Calculated properties

Compound, Space group, Case, Theory, Remark, Result, lab value
GaSn, #119, "(100)-oriented surface, d_slab = 11.1 Å", PBE, -, work function 4.09 eV, -
Zr3Ru3VSi2, P-62m, "(10-10) surface, 5.7 Å film", PBE, -, work function 3.63 eV, -
Ni2InSb, #31, -, PET-OMat-S (machine-learned potential), -, formation energy -0.14 eV per atom, -
ZnSe, -, "(110)-oriented surface, d_slab = 6.1 Å", HSE06@PBE, -, computed band gap 2.87 eV, ZnSe (F-43m): band gap = 2.7 eV (p-type)
chalcopyrite In0.5Ga0.5P, #122, "(110)-oriented surface, d_slab = 4.0 Å", vdW-DF2, -, computed smallest direct gap 2.079 eV, "bulk In0.5Ga0.5P (alloy, F-43m): band gap = 1.98 eV"
Ga6TeSe2S3, -, sheet, PBE, -, highest zone-centre vibration of the computed cell 323.3 cm⁻¹, -
Ge3SSeTe, #156, "(11-20)-oriented surface, d_slab = 9.9 Å", AM05, -, electron affinity 4.03 eV, -
corundum-type In2O3, #167, "(0001)-oriented surface, d_slab = 14.8 Å", PBE, -, ionization potential 6.31 eV, In2O3 (Ia-3): ionisation energy = 8.15 eV
3R-CaSi2, R-3m, -, r2SCAN, -, lattice constant a 3.836 Å; lattice constant c 15.84 Å, "a = 3.825, c = 15.882 Å (3-layer polytype, powder X-ray diffraction)"
Cr2AlAs, #4, "(100)-oriented surface, d_slab = 9.3 Å", PBEsol, doubtful, mean distance to the nearest neighbour 2.394 Å; distance between the film's outermost nuclei 8.730 Å; shortest distance between two atoms 2.239 Å, -
Sb2Te3, R-3m, "sheet, 3 layers", PBE+D3(BJ), -, cleavage energy 0.48 J/m², -
TiHfCN, R3m, -, MACE-MPA-0 (machine-learned potential), -, volume 11.0 Å³ per atom, -
AgCuS2, P21/c, "(010) surface, 7.0 Å film", PBE, -, ionization potential 5.34 eV, -
wurtzite AlAs, -, "(11-20)-oriented surface, d_slab = 6.0 Å", HSE06@PBE, -, computed smallest direct gap 2.012 eV, bulk AlAs (F-43m): smallest direct gap = 3.0 eV (298 K)
ThSc3As4, Pm-3m, "neutral Th vacancy, 32-atom cell, from the pure elements", MACE-MPA-0 (machine-learned potential), -, formation energy 3.55 eV, -
Cd2AsCl, #160, "(11-20)-oriented surface, d_slab = 8.8 Å", PBEsol, -, ionization potential 5.23 eV, -
Tl3Br2I, #187, -, PBEsol, without LO-TO splitting, highest zone-center phonon frequency 109 cm⁻¹, -
ordered SnS0.5Se0.5, #38, "two-dimensional (2D) nanosheet, 2-layer", PBEsol, doubtful, ionization potential 4.37 eV, -
Zn2SiO4-II, -, "neutral point defect V_Zn, supercell of 28 atoms", LDA, doubtful, net spin moment of the cell 2 μB, -
ScGaAl6N8, C2/m, "C substituting for N (next to 4 Al and 2 Ga), 12.5% C", PBEsol, -, lattice constant a 9.298 Å; lattice constant b 4.163 Å; lattice constant c 8.302 Å; mean distance from the doped site to its 6 nearest neighbours 2.071 Å; change in volume per atom 1.670 %, -
ZrTi2N3, Immm, -, PBE, -, volume 10.5 Å³ per atom, -
1T-HfS2, P-3m1, "sheet, 4 layers", LDA, -, cleavage energy 0.30 J/m², -
paramelaconite (Cu4O3), -, "neutral point defect V_Cu (2-fold site), supercell of 28 atoms", PBE, -, mean outward shift of the defect site's first shell of neighbours 0.150 Å; largest shift of a host atom 0.150 Å, -
GaS, #166, "two-dimensional (2D) nanosheet, 4-layer", PBE+D3(BJ), -, mean distance to the nearest neighbour 2.344 Å; height between the outermost atoms 27.65 Å; mean spacing of the layers 7.676 Å, -
SnGeSi, #12, "(001)-oriented surface, film thickness: 16.0 Å, termination: H", PBEsol, -, density of states within about 0.2 eV of the Fermi level 0.037 states/eV per atom, -
NaLaZr2O6, #44, -, mBJ, -, mean electron effective mass 2.40 electron masses, -
zircon-type CaCrO4, -, -, PBE, -, lattice constant a 7.337 Å; lattice constant c 6.314 Å; density 3.050 g/cm³; mean distance to the nearest neighbour 1.785 Å; mean distance from Cr to its 4 nearest neighbours 1.657 Å, "a = 7.265 Å (tetragonal), density = 3.12 g/cm³"
Ru3RhAl4, #229, -, r2SCAN, -, density of states within about 0.4 eV of the Fermi level 0.627 states/eV per atom, -
ordered Ta0.5Nb0.5N, #187, "(11-20)-oriented surface, d_slab = 6.0 Å", PBE, -, density of states within about 0.2 eV of the Fermi level 0.584 states/eV per atom, -
beta-HgS, #216, -, LDA, doubtful, longitudinal speed of sound in a polycrystal 3.311 km/s; transverse speed of sound in a polycrystal 1.330 km/s; elastic Debye temperature 153.7 K, "HgS (cinnabar, P3121): longitudinal speed of sound = 2.4 km/s, transverse speed of sound = 1.27 km/s; HgS (phase not stated): Debye temperature = 152 K (calorimetric, extrapolated to 0 K)"
ordered Mo3Ga0.5Al0.5, #200, "neutral point defect V_Al, supercell of 32 atoms", PBEsol, -, mean outward shift of the defect site's first shell of neighbours -0.048 Å; largest shift of a host atom 0.048 Å, -
WGeSi, #107, -, PBE, -, density of states within about 0.2 eV of the Fermi level 0.167 states/eV per atom; mean Fermi velocity 4.929 10⁵ m/s, -